{"formula": "Bi3SbTe6", "sg": "#6", "xc": "r2SCAN+D3(BJ)", "E_f [eV per atom]": -0.23}
{"formula": "CsMgSbBr6", "sg": "#149", "xc": "DFT-HSE06", "remark": "without LO-TO splitting", "highest phonon wavenumber at q = 0 (without LO–TO splitting) [cm^-1]": 243}
{"formula": "SiSn", "sg": "I212121", "xc": "PET-OMAD-S (machine-learned potential)", "bulk modulus [GPa]": 58}
{"formula": "Mg3Si2", "sg": "P4/mbm", "xc": "DFT-r2SCAN", "E_f [eV per atom]": -0.05}
{"formula": "Na2ZnSiS2Se2", "sg": "#42", "xc": "DFT-PBEsol", "low-frequency dielectric constant": 7.6}
{"formula": "Y3GaN", "sg": "Pm-3m", "xc": "SevenNet-0 (machine-learned potential)", "shear modulus (VRH average) [GPa]": 36.22, "Hill Young's modulus E_H [GPa]": 95.10, "elastic tensor component C11 [GPa]": 163.8, "elastic tensor component C12 [GPa]": 45.14, "elastic tensor component C44 [GPa]": 25.72, "VRH Poisson's ratio": 0.313}
{"formula": "YCuOSe", "sg": "#129", "xc": "DFT-PBEsol", "bulk modulus [GPa]": 93}
{"formula": "WB", "sg": "I41/amd", "case": "on the lattice of VB", "xc": "DFT-HSE06", "mean density of states in a window of roughly ±0.2 eV centred on E_F [states/eV per atom]": 0.209}
{"formula": "Li4Mg3ZnAs4", "sg": "#215", "xc": "DFT-PBEsol", "CBM effective mass [mₑ]": 0.31}
{"formula": "Mg3ZnSTe3", "sg": "#160", "xc": "DFT-HSE06", "remark": "without LO-TO splitting", "highest phonon wavenumber at q = 0 (without LO–TO splitting) [cm^-1]": 297}
{"formula": "B20 RuGe", "sg": "#198", "case": "+0.75% (111) biaxial strain", "xc": "DFT-HSE06", "theoretical lowest direct band-gap energy E_dir [eV]": 0.706, "energy difference ΔE with respect to the unstrained lattice [meV atom⁻¹]": 2.148, "direction-averaged in-plane stress σ_ip (positive for tension) [GPa]": 3.224, "experimental value": "unstrained RuGe (B20 cubic, P213): band gap 0.15 eV (ceramic, electrical resistivity)"}
{"formula": "RuPb2", "sg": "I4/mcm", "case": "at 1.5 GPa", "xc": "DFT-PBEsol", "remark": "without LO-TO splitting", "highest phonon wavenumber at q = 0 (without LO–TO splitting) [cm^-1]": 188}
{"formula": "Ti4IrAg", "sg": "P4/mmm", "xc": "DFT-r2SCAN", "remark": "without LO-TO splitting", "highest phonon wavenumber at q = 0 (without LO–TO splitting) [cm^-1]": 348}
{"formula": "Pb4MgS5", "sg": "#166", "case": "at 2 GPa", "xc": "DFT-HSE06", "relative volume change [%]": -3.035}
{"formula": "BN", "sg": "F-43m", "case": "+3.6% uniaxial strain along [001], other dimensions held", "xc": "PET-OMAD-S (machine-learned potential)", "lowest zone-centre optic mode frequency (negative when imaginary) [cm^-1]": 973.6}
{"formula": "Ag2Al2S3Se", "sg": "C2", "xc": "MACE-MPA-0+D3(BJ) (machine-learned potential)", "lowest zone-centre optic mode frequency (negative when imaginary) [cm^-1]": 22.98}